| formula | space group | system | functional | remark | result | lab value |
|---|---|---|---|---|---|---|
| Sc$_{3}$C | R$\bar{3}$m | - | OFR2 | - | ΔE$_{f}$ -0.37 eV atom⁻¹ | - |
| K2PtCl4 | P4/mmm | - | PBEsol | - | atomic volume 28.4 Å³ per atom | volume = 29.23 Å³/atom (diffraction) |
| Sc$_{2}$InAlN$_{4}$ | Pm | -1% uniaxial strain along [010] | HSE06 | - | theoretical bandgap 3.00 eV | - |
| CuRh$_{3}$ | I4/mmm | - | PBEsol | - | Debye temperature (elastic) 448.7 K | - |
| beta-MgAgSb | P4/nmm | +1.5% biaxial strain in the (100) plane | HSE06 | - | near-Fermi-level density of states (DOS, window half-width ≈ 0.2 eV) 0.111 states/eV per atom; strain energy per atom 3.542 meV atom⁻¹; mean in-plane stress (negative in compression) 1.668 GPa | - |
| Lu2HfO5 | Cmcm | - | r²SCAN | without LO-TO splitting | highest phonon wavenumber at q = 0 (without LO–TO splitting) 732 1/cm | - |
| Cu$_{2}$SiS$_{3}$ | Cmc2$_{1}$ | -1% uniaxial strain along [100] | B3LYP | - | theoretical minimum direct band gap 2.937 eV; strain energy per atom 0.566 meV atom⁻¹; uniaxial stress (tension positive) -0.988 GPa | unstrained Cu2SiS3 (Cc): band gap = 2.56 eV (powder) |
| NiZn$_{2}$Si | I4/mmm | on the lattice of NiCu2Si | PBEsol+DMFT | - | long-time d-shell moment in the paramagnet (maximum over sites) 0.050 μ_B; largest instantaneous d-electron local moment 0.904 μ_B; quasiparticle mass enhancement 1.079 | - |
| NaCaP | F$\bar{4}$3m | - | SCAN | doubtful | harmonic average of the effective mass of holes over crystal directions 3.219 m_e | - |
| AlZn$_{3}$ | R$\bar{3}$m | - | PBEsol | - | ΔE$_{f}$ 0.03 eV atom⁻¹ | - |
| RbLaS₂ | R-3m, rhombohedral | - | LDA | - | frequency of the lowest Γ-point optical mode (negative values denote imaginary frequencies) 75.82 1/cm | - |
| AgInGeSe$_{4}$ | I$\bar{4}$ | - | PBEsol | - | atomic volume 25.4 Å³ per atom | - |
| La2InCd | P4/mmm | - | HSE06 | - | atomic volume 31.0 Å³ per atom | - |
| SrKTlO$_{2}$ | C2/m | - | HLE16 | doubtful | CBM effective mass 1.02 m_e | - |
| aluminum orthovanadate | F$\bar{4}$3m | -1% biaxial strain in the (001) plane | PBEsol | - | frequency of the lowest Γ-point optical mode (negative values denote imaginary frequencies) -44.29 1/cm | - |
| AgGaGeSe4 | I-4 | on the lattice of AgGaSiSe4 | HISS | - | theoretical bandgap 2.69 eV | unstrained Ag0.5Ga0.5Ge0.5Se2 (alloy, I-42d): band gap = 2.01 eV (UV-Vis diffuse reflectance) |